DFT results

Q: What does DFT (r2SCAN) give for Ag₃ScCl₆ in #148?
A: The volume is 23.6 Å³ per atom.

Q: What does r²SCAN+U give for K₂PuO₃ in #12?
A: The volume is 17.3 Å³ per atom.

Q: What does r²SCAN+rVV10 give for PbAl₂Te₄ in #125?
A: The volume is 32.0 Å³ per atom.

Q: What does r²SCAN+rVV10 give for CsPuGeS₃ in #11?
A: The volume is 30.4 Å³ per atom.

Q: What does r²SCAN+rVV10 give for Tl₃InNp₂S₆ in #12?
A: The volume is 26.2 Å³ per atom.

Task: estimate the DFT (r2SCAN) result for Y2Ru5SnB2 in P4/mbm.
Answer: volume 14.7 Å³ per atom

Q: What does DFT (r2SCAN) give for Ba₂Mg₆Al₃ in #189?
A: The volume is 29.0 Å³ per atom.

Q: What does r²SCAN+U give for CeOF in #129?
A: The volume is 15.7 Å³ per atom.

Task: estimate the DFT (r2SCAN) result for Y₃NiPt₂In₃ in #189.
Answer: volume 21.0 Å³ per atom

Task: estimate the r²SCAN+rVV10 result for ZrSnSe4 in Pmn21.
Answer: volume 26.4 Å³ per atom

In the lab, TlSb3F18 (P-3) shows a volume of 14.98 Å³/atom (200 K, diffraction).
Q: What does r²SCAN+rVV10 give for TlSb3F18 in P-3?
A: The volume is 14.4 Å³ per atom.

Q: What does DFT (r2SCAN) give for RbNa₂GaO₃ in #63?
A: The volume is 14.9 Å³ per atom.

Task: estimate the DFT (r2SCAN) result for CaPt₂Cu₃ in #191.
Answer: volume 16.0 Å³ per atom

Q: What does DFT (r2SCAN) give for La2CuInS5 in Cmc21?
A: The volume is 21.5 Å³ per atom.

Task: estimate the DFT (r2SCAN) result for DyLuCu₂O₂Se₂ in #99.
Answer: volume 16.0 Å³ per atom

Q: What does r²SCAN+rVV10 give for Cs₂AgYbCl₆ in #225?
A: The volume is 29.2 Å³ per atom.

Task: estimate the DFT (r2SCAN) result for Ba2RuO3 in Immm.
Answer: volume 17.6 Å³ per atom

Q: What does DFT (r2SCAN) give for ScNiZn5 in P4/mmm?
A: The volume is 15.5 Å³ per atom.

As measured, Cr3C2 (Pnma) has a volume of 8.98 Å³/atom (diffraction).
Q: What does DFT (r2SCAN) give for Cr₃C₂ in #167?
A: The volume is 9.8 Å³ per atom.

Task: estimate the r²SCAN+rVV10 result for Rb4Sc3PuTe8 in R-3m.
Answer: volume 34.9 Å³ per atom

Task: estimate the DFT (r2SCAN) result for La₂RhPt₃Sn₄ in #115.
Answer: volume 22.5 Å³ per atom

Task: estimate the DFT (r2SCAN) result for ordered Ge₀.₅Si₀.₅ in #4.
Answer: volume 21.4 Å³ per atom

Measurements on C6H14CuN2O5 (C2/c) find a volume of 8.56 Å³/atom (193 K, diffraction).
Q: What does r²SCAN+rVV10 give for C₆H₁₄CuN₂O₅ in #15?
A: The volume is 8.2 Å³ per atom.

Task: estimate the r²SCAN+rVV10 result for FrAgPS3 in C2/m.
Answer: volume 28.6 Å³ per atom